{"compound": "Na₃Sc(BO₃)₂", "space_group": "P2₁/c", "method": "r²SCAN", "volume [Å³ per atom]": 11, "lab value": "volume = 11.13 Å³/atom (153 K, diffraction)"}
{"compound": "platinum disulphide (PtS₂)", "space_group": "R-3m", "method": "r2SCAN+rVV10", "volume [Å³ per atom]": 20, "lab value": "PtS2 (P-3m1): volume = 18.26 Å³/atom (diffraction)"}
{"compound": "SrNi₂P₄", "space_group": "Fddd", "method": "r²SCAN", "volume [Å³ per atom]": 17}
{"compound": "SrV(AsO₄)₂", "space_group": "C2/m", "method": "r2SCAN+U", "volume [Å³ per atom]": 14}
{"compound": "Ag2HgSiTeSe3", "space_group": "Cm", "method": "r2SCAN+rVV10", "volume [Å³ per atom]": 26}
{"compound": "MnNi₂Al₄", "space_group": "R-3m", "method": "r²SCAN", "volume [Å³ per atom]": 14}
{"compound": "hexagonal La2O3", "space_group": "P-3m1", "method": "r²SCAN", "volume [Å³ per atom]": 16, "lab value": "La2O3 (Ia-3): volume = 18.62 Å³/atom (diffraction)"}
{"compound": "Sr₂MnTiO₆", "space_group": "Fm-3m", "method": "r2SCAN+U", "volume [Å³ per atom]": 11}
{"compound": "LaMnTeO₆", "space_group": "C2/c", "method": "r2SCAN+U", "volume [Å³ per atom]": 14}
{"compound": "Ba₂LuRuO₆", "space_group": "Fm-3m", "method": "r²SCAN", "volume [Å³ per atom]": 14, "lab value": "volume = 14.15 Å³/atom (diffraction)"}
{"compound": "Dy₆FeTe₂", "space_group": "P-62m", "method": "r2SCAN+rVV10", "volume [Å³ per atom]": 26, "lab value": "volume = 26.18 Å³/atom (diffraction)"}
{"compound": "SrCu₂O₂", "space_group": "I4₁/amd", "method": "r²SCAN", "volume [Å³ per atom]": 15}
{"compound": "Y₂O₂(O₂)", "space_group": "C2/m", "method": "r²SCAN", "volume [Å³ per atom]": 13, "lab value": "Y2O2(O2) (P21/c): volume = 17.16 Å³/atom (diffraction)"}
{"compound": "NaPd₃O₄", "space_group": "Pm-3n", "method": "r²SCAN", "volume [Å³ per atom]": 11}
{"compound": "Cs₃YF₆", "space_group": "I4/mmm", "method": "r²SCAN", "volume [Å³ per atom]": 25, "lab value": "volume = 23.21 Å³/atom (diffraction)"}
{"compound": "Mg3PdO2(BO3)2", "space_group": "C2/m", "method": "r²SCAN", "volume [Å³ per atom]": 10}
{"compound": "Ca2Cr2O5", "space_group": "Ima2", "method": "r2SCAN+U", "volume [Å³ per atom]": 12}
{"compound": "CaSn₂N₂", "space_group": "R-3m", "method": "r2SCAN+rVV10", "volume [Å³ per atom]": 18}
{"compound": "RuOCl₂", "space_group": "Immm", "method": "r2SCAN+rVV10", "volume [Å³ per atom]": 18}
{"compound": "lead hexafluorozirconate (PbZrF₆)", "space_group": "Cmme", "method": "r²SCAN", "volume [Å³ per atom]": 14}
{"compound": "Y₃NiAlS₇", "space_group": "P6₃", "method": "r²SCAN", "volume [Å³ per atom]": 20}
{"compound": "Sr12Al14O33", "space_group": "I-4", "method": "r²SCAN", "volume [Å³ per atom]": 16}
{"compound": "diindium pentatelluride (In₂Te₅)", "space_group": "C2/m", "method": "r2SCAN+rVV10", "volume [Å³ per atom]": 35, "lab value": "In2Te5 (C2/c): volume = 35.19 Å³/atom (diffraction)"}
{"compound": "SnTaF₇", "space_group": "P2₁/m", "method": "r2SCAN+rVV10", "volume [Å³ per atom]": 13}